Computed values

Zn8Si18O41(BO3)2 (space group C2) by r2SCAN meta-GGA -> V/N 14 A^3/atom
B4As3P (space group Pmn21) by r2SCAN meta-GGA -> V/N 13 A^3/atom
TeSe (space group P1) by r2SCAN meta-GGA -> V/N 32 A^3/atom
Ca3HgTi4O12 (space group P4_2mc) by r2SCANh -> V/N 11 A^3/atom
beta-TaON (space group P2_1/c) by r2SCAN meta-GGA -> V/N 11 A^3/atom [measured: volume 10.76 Å³/atom (diffraction)]
MgSi2O5 (space group Cmme) by r2SCAN meta-GGA -> V/N 15 A^3/atom
Sc2Be4C5 (space group C2/m) by r2SCAN meta-GGA -> V/N 9 A^3/atom
DyAlO3 (space group P6_3/mmc) by r2SCAN meta-GGA -> V/N 12 A^3/atom
RbInSb4 (space group C2) by r2SCAN+rVV10 -> V/N 38 A^3/atom
Sr2Ni2Cu (space group P-3m1) by r2SCAN meta-GGA -> V/N 26 A^3/atom
FeVO3 (space group R3c) by r2SCAN+U -> V/N 10 A^3/atom
half-Heusler ZrRhBi by r2SCAN meta-GGA -> V/N 22 A^3/atom
GeS2 (space group Pmc2_1) by r2SCAN+rVV10 -> V/N 23 A^3/atom [measured: GeS2 (I-42d): volume 22.88 Å³/atom (diffraction)]
Ti2BeB3 (space group Imma) by r2SCAN meta-GGA -> V/N 9 A^3/atom
CdPb (space group I4_1md) by r2SCAN meta-GGA -> V/N 28 A^3/atom
KSnS2 (space group R-3m) by r2SCAN meta-GGA -> V/N 26 A^3/atom [measured: volume 24.89 Å³/atom (diffraction)]